Computed values

* rhombohedral AgTaCl6 (R-3, #148): HSE computed widest gap in the density of states around EF 3.129 eV, computed HOMO-LUMO energy gap ΔEHL 3.129 eV
* 8H-silicon carbide (P63mc, #186): HSE computed widest gap in the density of states around EF 2.663 eV, computed HOMO-LUMO energy gap ΔEHL 2.663 eV; vs measured: band gap = 2.86 eV (8H, indirect, exciton gap)
* rhombohedral Cu3NbS3Se (R3m, #160), neutral Nb vacancy, 32-atom cell: HSE computed widest gap in the density of states around EF 1.259 eV, computed HOMO-LUMO energy gap ΔEHL 0.000 eV, total spin moment per cell 1 μB, maximum local spin moment 0.206 μB
* RbZnP (P63/mmc): HSE computed widest gap in the density of states around EF 1.482 eV, computed HOMO-LUMO energy gap ΔEHL 1.482 eV
* tetragonal K2NaSbO4 (I-4, #82), neutral K vacancy (site 2 of 2), 32-atom cell: HSE computed widest gap in the density of states around EF 4.172 eV, computed HOMO-LUMO energy gap ΔEHL 0.019 eV, total spin moment per cell 1 μB, maximum local spin moment 0.104 μB
* monoclinic Mg2Zn5O7 (C2/m, #12), Cd dopant on a Zn site (site 1 of 3), 1 in 15: vdW-DF2 computed widest gap in the density of states around EF 1.750 eV, computed HOMO-LUMO energy gap ΔEHL 1.750 eV
* Pb6S4SeTe (Cm): HSE computed widest gap in the density of states around EF 1.354 eV, computed HOMO-LUMO energy gap ΔEHL 1.354 eV
* orthorhombic ordered Sc0.4Ga0.2Al0.4N (Imm2, #44), neutral Al vacancy (site 2 of 2), 50-atom cell: RS-DDH computed widest gap in the density of states around EF 1.141 eV, computed HOMO-LUMO energy gap ΔEHL 1.099 eV, total spin moment per cell 3 μB, maximum local spin moment 0.656 μB
* monoclinic ordered W0.25Mo0.75Se1.5Te0.5 (Cm, #8), P dopant on a Se site (site 1 of 3), 1 in 12: HSE computed widest gap in the density of states around EF 0.575 eV, computed HOMO-LUMO energy gap ΔEHL 0.000 eV
* monoclinic Lu2ZnO4 (C2/m, #12), Ag dopant on a Zn site, 1 in 4: r²SCAN+D3(BJ) computed widest gap in the density of states around EF 2.456 eV, computed HOMO-LUMO energy gap ΔEHL 0.528 eV
* orthorhombic CaSn2S4 (Ama2, #40), neutral S vacancy (3-fold site), 28-atom cell: TASK computed widest gap in the density of states around EF 2.102 eV, computed HOMO-LUMO energy gap ΔEHL 2.102 eV
* trigonal HfSnS2Se2 (P3m1, #156), Ta dopant on a Sn site (next to 6 Se), 1 in 8: HSE06+D3(BJ) (remark: doubtful) computed widest gap in the density of states around EF 0.680 eV, total spin moment per cell 0.000 μB, maximum local spin moment 0.000 μB
* In6AlPSb6 (P1), neutral Al-on-Sb antisite (site 4 of 6), 28-atom cell: HSE computed widest gap in the density of states around EF 0.387 eV, computed HOMO-LUMO energy gap ΔEHL 0.000 eV
* monoclinic CdSiPAs (Cc, #9), Tl dopant on a Cd site, 1 in 8: HSE computed widest gap in the density of states around EF 1.104 eV, computed HOMO-LUMO energy gap ΔEHL 0.000 eV
* tetragonal Cs2RhF4Cl2 (I4/mmm, #139), neutral Cl self-interstitial, 36-atom cell: HISS (remark: doubtful) computed widest gap in the density of states around EF 1.696 eV
* orthorhombic CuGeO3 (Pmma), Pd substituting for Ge, 25% Pd: ωB97X (remark: not the ground state; doubtful: the moment doesn't fit the electron count, so bands are partly filled on this k-mesh) computed widest gap in the density of states around EF 1.498 eV, computed HOMO-LUMO energy gap ΔEHL 0.000 eV, total spin moment per cell 1 μB, maximum local spin moment 0.766 μB; vs measured: undoped CuGeO3 (orthorhombic chain germanate, Pmma): band gap = 3.5 eV (optical absorption)